{"compound": "cubic FeHfSr2O6", "space_group": "Fm-3m, cubic", "system": "under biaxial strain of -1.6% in the (001) plane", "method": "r2SCAN meta-GGA", "largest spin moment on one atom [μB]": 1.741, "mean in-plane stress, positive in tension [GPa]": -6.788}
{"compound": "TiWSi4", "space_group": "Amm2", "method": "DFT (PBEsol)", "volume [Å³ per atom]": 13.8}
{"compound": "trigonal SnCd5S2Se4", "space_group": "P3m1, trigonal", "method": "DFT (PBEsol)", "remark": "doubtful", "hole mass (harmonic mean over directions) [m_e]": 1.339}
{"compound": "cubic CuNi2Ti", "space_group": "Fm-3m, cubic", "method": "DFT (PBEsol)", "remark": "without LO-TO splitting", "top optical phonon [cm⁻¹]": 266}
{"compound": "orthorhombic MnCuLiF4", "space_group": "Imma, orthorhombic", "method": "r2SCAN meta-GGA", "largest spin moment on one atom [μB]": 4.610}
{"compound": "hexagonal AlZr4N3", "space_group": "P63/mmc, hexagonal", "method": "PET-OMat-S (machine-learned potential)", "lowest optical phonon at the zone centre (negative if imaginary) [cm⁻¹]": 46.74}
{"compound": "Nb", "space_group": "Im-3m", "system": "at 6 GPa", "observed": "Nb (Im-3m) at ambient pressure: volume = 18.07 Å³/atom (diffraction)", "method": "vdW-DF-cx", "volume [Å³ per atom]": 17.0}
{"compound": "rutile SnO2", "observed": "band gap = 3.6 eV (tetragonal)", "method": "DFT (PBEsol)", "calculated band gap [eV]": 1.14}